Calculated properties

With HSEsol+SOC, we obtain for LaHfNi<sub>2</sub>Ge<sub>2</sub> (space group P-3m1) (constrained to the LaTiNi<sub>2</sub>Ge<sub>2</sub> lattice) a density of states N(E) averaged over approximately E<sub>F</sub> ± 0.2 eV of 0.335 states/eV per atom.
Calculations on NbSiSb (space group P4/nmm) with DFT (PBEsol) (remark: without LO-TO splitting) yield a highest optical phonon frequency at Γ of 377 cm^-1.
With DFT (PBEsol), we obtain for zinc-blende ZnS (space group F-43m) (under uniaxial strain of +1% in the [110] direction) a cell volume per atom of 19.3 A^3/atom. In the lab, unstrained ZnS (F-43m) shows a volume of 19.78 Å³/atom (diffraction).
Calculations on PbHg3Te4 (space group P-43m) with PET-MAD-S 1.6+D3(BJ) (machine-learned potential) yield a ΔH<sub>f</sub> of -0.18 eV per atom.
With BEEF-vdW, we obtain for YCo<sub>2</sub>Ge<sub>2</sub> (space group I4/mmm) (+3% biaxial strain in (001), no Poisson relaxation) a lowest Γ-point phonon frequency excluding acoustic modes (imaginary reported as negative) of 120.0 cm^-1.
With HSE06 hybrid DFT, we obtain for Y<sub>2</sub>IrPdC (space group P4/mmm) a cell volume per atom of 18.8 A^3/atom.
Calculations on HfPdCuSi<sub>2</sub> (space group I-4m2) with r2SCAN meta-GGA yield a cell volume per atom of 14.8 A^3/atom.
Calculations on SrBaMgPAs (space group Cmc2<sub>1</sub>) with DFT (PBEsol) (remark: doubtful) yield a static ε<sub>r</sub> of 16.5.